Calculated properties

compound & symmetry & theory & V/N [Å^3/atom] & experimental value \\
\hline
CdPt3 & I4/mmm & DFT (r2SCAN) & 16.1 & - \\
SrCa2MgSn2 & I-42d & DFT (r2SCAN) & 35.0 & - \\
TiZrAs & Pnma & DFT-PBEsol & 17.2 & - \\
Cd3Hg & R-3m & r2SCAN+rVV10 & 21.8 & - \\
Re3Ta & Fm-3m & DFT (r2SCAN) & 15.5 & - \\
CuK3F5 & P-1 & DFT (r2SCAN) & 16.4 & - \\
CaMg2P2 & P-3m1 & DFT (r2SCAN) & 21.6 & - \\
Ba2NCl & R-3m & r2SCAN+rVV10 & 27.3 & - \\
Ba4Sr3V2O11 & I4/mmm & r2SCAN+U+rVV10 & 15.7 & - \\
α-PbO2-type GeO2 & - & DFT (r2SCAN) & 9.1 & GeO2 (P42/mnm): volume = 9.21 Å³/atom (diffraction) \\
CdMg3Ca2As4 & P3m1 & r2SCAN+rVV10 & 23.2 & - \\
SnSi3S8 & P1 & r2SCAN+rVV10 & 23.1 & - \\